Calculated properties

MS-B86bl gives L12 AuNi3 (on the lattice of AuCu3) a density of electronic states g(E) within roughly 0.2 eV on either side of the Fermi level of 1.455 states/eV per atom, an avg. Fermi velocity vF of 2.171 10⁵ m/s, a spin polarisation of the electronic states near the Fermi level of -77.09 % and a maximum site-projected spin moment of 0.749 μB.
MACE-MPA-0 (machine-learned potential) gives V2MoO8 (Cmm2) (-1.5% uniaxial strain along [010]) a volume per atom of 14.2 Å³/atom. When unstrained V2MoO8 (Cmm2) is measured, the volume is 13.18 Å³/atom (diffraction).